| Formula | Space group | Case | Method | Remark | Result | measured |
|---|---|---|---|---|---|---|
| rhombohedral BiAl₅₃N₅₄ | R3 | non-spin-polarized | r2SCAN | - | ΔH_f -1.56 eV/atom | - |
| Ba3Zr2S7 | I4/mmm | - | r²SCAN+rVV10 | - | D_calc 4.26 g/cm³; energy above the lowest-energy combination of other phases 7 meV/atom; cohesion energy 5.55 eV/atom | - |
| monoclinic CrSb₂S₄Br | C2/m | - | r2SCAN | - | atomic volume 24.0 Å³ per atom | - |
| hexagonal SrCuSb | P6₃/mmc | - | r2SCAN | - | D_calc 5.79 g/cm³; energy above the lowest-energy combination of other phases -55 meV/atom; cohesion energy 3.58 eV/atom | - |
| 6H-SiC(11-20) | - | - | HSE06, as a correction to r²SCAN+rVV10 | - | ionisation energy calculated with HSE06 6.49 eV; HSE06 electron affinity of the most stable surface 3.57 eV | SiC (6H, P63mc): electron affinity = 3.45 eV; SiC (phase not stated): ionisation energy = 6.46 eV (p-type; sum of electron affinity and band gap) |
| monoclinic Bi₂O₂(SO₄) | C2/c | fluorine at an interstitial site | the study of a defect (r²SCAN, against HSE06's band edges) | - | defect formation energy E_f (E_F at midgap, most favorable chemical potentials) 1.26 eV; interstitial formation energy at mid-gap (elemental reference) -1.55 eV | - |
| orthorhombic Y₃Ni₆Pb₅ | Immm | - | r2SCAN | - | incompressibility 95 GPa | - |
| tetragonal ThSi₂ | I4₁/amd | - | r2SCAN | - | ΔH_f -0.61 eV/atom | formation enthalpy = -42 kcal/mol (Cc (tetragonal, α), 298 K) |
| monoclinic Hg₃TeS₂(33-1) | Cc | - | r2SCAN | - | γ_surf 0.20 J m⁻² | - |
| monoclinic In₂Ti₂O₇ | C2/m | - | HSE06 | - | atomic volume 13.6 Å³ per atom | - |
| monoclinic SrCaCrNbO₆(11-3) | Pc | - | r2SCAN | - | γ_surf 1.48 J m⁻² | - |
| CsPt | P63/mmc | (11-20) surface | r2SCAN | - | γ_surf 0.34 J m⁻² | - |
| orthorhombic Y₅Ni₆ | Cmmm | - | r2SCAN | - | atomic volume 19.3 Å³ per atom | - |
| tetragonal MgCdZn₂Se₄ | I-42m | copper at an interstitial site | a hydrogen-like model (on r²SCAN+rVV10's band mass) | a hydrogen-like estimate | donor depth below E_c 0.03 eV; ionization energy of the deepest defect level, measured from the nearer band edge 0.03 eV | - |
| TiV3C | Pnma | (001) surface | r2SCAN | - | γ_surf 2.64 J m⁻² | - |
| hexagonal ordered W₀.₈₇₅Mo₀.₁₂₅S₂ | P-6m2 | - | HSE06+D3 | - | atomic volume 16.7 Å³ per atom | - |
| AgRuTe4 | P2/m | (10-2) surface | r2SCAN | - | γ_surf 0.48 J m⁻² | - |
| CrB-type YSi | - | - | r2SCAN | - | atomic volume 21.7 Å³ per atom | - |
| CrPSe4 | C2/m | - | r²SCAN+rVV10 | - | layer exfoliation energy 17.81 meV/Å^2 | - |
| orthorhombic Y₃Ga₉Al₂ | Immm | - | r2SCAN | - | calculated bandgap 0.00 eV | - |
| MgZn2-type ZrRu₂(11-22) | - | - | r2SCAN | - | γ_surf 2.51 J m⁻² | - |
| monoclinic SrNb₂O₆ | C2/c | - | HSE06 | - | calculated E_g^dir 4.73 eV; D_calc 5.29 g/cm³; energy above the lowest-energy combination of other phases 79 meV/atom | SrNb2O6 (P21/c): band gap = 4.18 eV (powder, UV-vis diffuse reflectance absorption edge); SrNb2O6 (monoclinic, P21/c): density = 5.11 g/cm³ (298 K) |
| tetragonal K₂MgSnTe₄(100) | I-42m | - | r²SCAN+rVV10 | - | γ_surf 0.30 J m⁻² | - |
| W2N | P63/mmc | dilute Hf solute | r2SCAN | - | solution energy of Hf -0.94 eV; solution enthalpy ΔH_sol of Hf at the solid solubility limit 2.88 eV; lattice volume change per dissolved hafnium atom 4.1 Å^3 | - |
| tetragonal Cu₃SiO₄(112) | I-42m | - | r²SCAN+U+rVV10 | may be polar | γ_surf 0.98 J m⁻² | - |
| orthorhombic CsCuZrSe₃ | Cmcm | - | r²SCAN+rVV10 | - | D_calc 5.50 g/cm³; energy above the lowest-energy combination of other phases -88 meV/atom; cohesion energy 4.50 eV/atom | - |
| triclinic CaGd₄O₇ | P-1 | aluminum at an interstitial site | r2SCAN | with the framework broken | binding energy for single-Al insertion -3.67 eV | - |
| tetragonal NaLiS | P4/nmm | - | TDDFT on the F centre (PBE0, in an embedded cluster) | - | mean F-center absorption energy (TDDFT) 2.93 eV; photon energy hν of the lowest F-centre band component (TDDFT) 2.69 eV; splitting of the F-center band components at the TD-DFT level 0.35 eV | - |
| 2H-CuScO2 | P63/mmc | - | r²SCANh | - | atomic volume 12.7 Å³ per atom | volume = 12.77 Å³/atom (100 K, diffraction) |
| Sr3MgSe4 | P4/mmm | - | r²SCAN+rVV10 | - | ΔH_f -2.07 eV/atom | - |
| tetragonal Y₂MgGe₂(210) | P4/mbm | - | PBEsol | - | γ_surf 1.43 J m⁻² | - |
| monoclinic Cd₂Ge₂AsP₃ | C2 | - | r2SCAN | - | atomic volume 23.1 Å³ per atom | - |